Calculated properties

Task: estimate the rVV10 result for C4 O2 Se4 (P21/c, monoclinic) (at 1.5 GPa).
Answer: volume 17.4 A^3/atom

Task: estimate the r²SCAN+SOC result for lithium hexafluorohafnate (Li2HfF6) (P-31m, trigonal) (at 9 GPa).
Answer: theoretical smallest direct gap 8.444 eV

Q: What does DFT (LDA) give for Co1 Ni1 (P4/nmm, tetragonal)?
A: The DOS within ~0.2 eV of EF is 1.109 states/eV per atom, the Fermi-surface average of vF is 2.946 10⁵ m/s, the spin polarisation in the vicinity of the Fermi level is -67.99 %, the maximum local spin moment is 1.601 Bohr magnetons, the magneto-crystalline anisotropy energy per atom (positive values indicate an easy axis) is -0.009 meV atom⁻¹ and the magnetocrystalline anisotropy constant K (K > 0 for an easy axis) is -0.140 MJ/m³.
Measurements on Co0.5Ni0.5 (alloy, Fm-3m) find a magnetic anisotropy constant of -0.0108 MJ/m³ (293 K, K1; composition in %). Measurements on Co1 Ni1 (alloy, Fm-3m) find an ordered moment of 1.8 μB (for Co, neutron diffuse scattering).

Task: estimate the hybrid DFT (HSE06) result for B2 Co1 Mn1 (Pmc21, orthorhombic) (at 8 GPa) (remark: doubtful: the cell isn't fully relaxed).
Answer: theoretical electronic band gap 0.00 eV

Q: What does PBE0 give for indium mononitride (InN) (+3% shear strain between [11-20] and [1-100])?
A: The theoretical smallest direct gap is 1.308 eV, the E(ε) − E(0) is 2.700 meV atom⁻¹ and the shearing stress (τ) is 1.883 GPa.
In the lab, unstrained InN (P63mc) shows a band gap of 0.7 eV (approximate).

Task: estimate the DFT-PBEsol result for Co1 In1 Pt6 (P4/mmm, tetragonal) (+1% biaxial strain in the (001) plane, other dimensions held) (remark: not the ground state).
Answer: DOS within ~0.2 eV of EF 1.185 states/eV per atom, spin polarisation in the vicinity of the Fermi level -24.69 %, maximum local spin moment 2.100 Bohr magnetons, magneto-crystalline anisotropy energy per atom (positive values indicate an easy axis) 0.026 meV atom⁻¹, magnetocrystalline anisotropy constant K (K > 0 for an easy axis) 0.275 MJ/m³ and orbital contribution to the magnetic moment of the most magnetic element 0.023 Bohr magnetons

Task: estimate the B3PW91 result for Sc2SnGeO5 (P3m1).
Answer: theoretical electronic band gap 0.87 eV

Q: What does revPBE0 give for ordered Mg0.2Hg0.4Zn0.4Se (C2221, orthorhombic)?
A: The theoretical smallest direct gap is 1.819 eV.

Task: estimate the AM05 result for K2CuC2O6 (Fdd2) (at 6 GPa).
Answer: magnetic moment 0.09 Bohr magnetons per atom

Q: What does CHGNet 0.3.0 (machine-learned potential) give for C2 N3 Ti8 (C2/m, monoclinic) (at 3 GPa)?
A: The volume is 11.7 A^3/atom.

Task: estimate the hybrid DFT (HSE06) result for Mg6TiO8 (Fm-3m) (+2% uniaxial strain along [001], other dimensions held) (remark: without LO-TO splitting).
Answer: ω_max(Γ) 679 cm-1

Task: estimate the vdW-DF2 result for Cd1 F1 O2 P1 (P21/m, monoclinic).
Answer: enthalpy of formation -1.71 eV per atom

Task: estimate the hybrid DFT (HSE06) result for La2 Li1 O6 Ru1 (C2/m, monoclinic).
Answer: maximum local spin moment 2.116 Bohr magnetons
As measured, La2 Li1 O6 Ru1 (P21/c) has an ordered moment of 2.2 μB (for Ru, give or take 0.2, by neutron diffraction).

Task: estimate the hybrid DFT (HSE06) result for MoPF6 (R-3).
Answer: maximum local spin moment 2.628 Bohr magnetons and median energy of optical transitions 9.727 eV

Task: estimate the rVV10 result for C2H12Ga2N2 (P21/c, monoclinic) (at 1.5 GPa).
Answer: theoretical electronic band gap 4.50 eV

Task: estimate the DFT-PBEsol result for Ag1 Ca8 Cu1 Pd6 (Fmm2, orthorhombic) (-4.5% biaxial strain in the (100) plane).
Answer: volume 22.2 A^3/atom

Q: What does GLLB-SC give for β-acetonitrile (C2H3N) (Cmc21) (at 2 GPa)?
A: The theoretical smallest direct gap is 9.525 eV.

Task: estimate the DFT (r2SCAN) result for Ba1 Ga5 Ir2 (Immm, orthorhombic).
Answer: volume 20.5 A^3/atom

Task: estimate the DFT (r2SCAN) result for Ge4 Ir3 (R-3m, rhombohedral).
Answer: density ρ 12.33 g cm⁻³, mean NN distance 2.484 Å, unit-cell parameter a 3.857 Å, c lattice constant 27.21 Å and mean first-shell distance at the Ge site 2.604 Å

Q: What does GW (G₀W₀@PBE) give for ordered Hf0.5Zr0.5OSe (Pmm2, orthorhombic) (at 8 GPa)?
A: The theoretical smallest direct gap is 1.657 eV.

Q: What does hybrid DFT (HSE06) give for In1 N2 S1 Ti4 (P-6m2, hexagonal)?
A: The DOS within ~0.2 eV of EF is 0.388 states/eV per atom, the VRH shear modulus G is 110.1 GPa, the E_VRH is 268.7 GPa, the C11 is 285.5 GPa, the C12 is 51.06 GPa and the C13 is 118.2 GPa.

Q: What does WC give for α-molybdenum diboride (P6/mmm, hexagonal) (+3% biaxial strain in the (11-20) plane)?
A: The DOS within ~0.2 eV of EF is 0.526 states/eV per atom, the Fermi-surface average of vF is 6.071 10⁵ m/s, the E(ε) − E(0) is 29.27 meV atom⁻¹ and the half-trace of the in-plane stress tensor (compression negative) is 17.26 GPa.

Task: estimate the PET-OMAD-S (machine-learned potential) result for Al1 As2 Ga2 Sb1 (P3m1, trigonal).
Answer: enthalpy of formation -0.24 eV per atom

Q: What does TM give for In2AlGaSe4 (P1) (+1.6% biaxial strain in the (010) plane)?
A: The CBM effective mass is 0.19 m₀.

Q: What does MS2 give for CsGeO6I (P312) (remark: doubtful: it includes the strain energy of another functional's geometry)?
A: The enthalpy of formation is -1.04 eV per atom.

Task: estimate the PET-MAD-S 1.6 (machine-learned potential) result for As1 Ga3 P1 Sb1 (P3m1, trigonal) (P3m1 order with 17% unlike pairs).
Answer: volume 23.9 A^3/atom

Task: estimate the PBEsol+DMFT result for RuN3O3I (P63mc) (on the lattice of RuN3O3Br).
Answer: largest lasting magnetic moment of any d shell in the paramagnetic regime 0.000 Bohr magnetons and largest equal-time local magnetic moment of any d shell 1.619 Bohr magnetons

Q: What does PBEsol+D3(BJ) give for C8 O4 Se2 (Pca21, orthorhombic)?
A: The directionally averaged hole effective mass (harmonic mean) is 1.808 m₀.

Task: estimate the DFT (r2SCAN) result for Ga5 In2 P6 Sb1 (R3m, rhombohedral) (on the lattice of In2Ga5As6Sb).
Answer: theoretical electronic band gap 0.00 eV

Task: estimate the rVV10 result for LiH4PCO3 (P21/c, monoclinic) (-2.4% uniaxial strain along [010]) (remark: doubtful).
Answer: directionally averaged hole effective mass (harmonic mean) 4.601 m₀

Q: What does hybrid DFT (HSE06) give for Ni2In3Bi (Fmm2)?
A: The enthalpy of formation is -0.11 eV per atom.

Q: What does hybrid DFT (HSE06) give for CsCl-type cadmium monoxide (at 12 GPa)?
A: The DOS within ~0.2 eV of EF is 0.038 states/eV per atom.